First-principles data

[r2SCAN meta-GGA] Na₃MoO₄(IO₃) in P1̄: E above hull = 4 meV per atom, cohesive energy = 4.20 eV per atom, theoretical density = 3.66 g/cc, heat of formation with spin-orbit effects included = -1.695 eV per atom
[r²SCAN+U shifted to the HSE06 gap] RbK₃Mn₂F₁₂ in P4̄m2: zero-frequency electronic refractive index = 1.52, ε∞ = 2.31, index of refraction n for 589 nm light = 1.54, birefringence in the long-wavelength limit = 0.000, birefringence at 589 nm = 0.000, Abbe no. = 45
[HSE06 hybrid DFT] LaErS3 in P21/m (remark: 4f levels left out): calculated band-gap energy = 1.48 eV [experimental value: LaErS3 (Pnma): band gap = 1.6 eV (diffuse reflectance)]
[r²SCAN+rVV10] C₃₂H₂₄Br₄N₈O₁₀Zn in P1̄: stiffness coefficient c45 = 2.1 GPa, stiffness coefficient c46 = -1.2 GPa, stiffness coefficient c56 = -3.0 GPa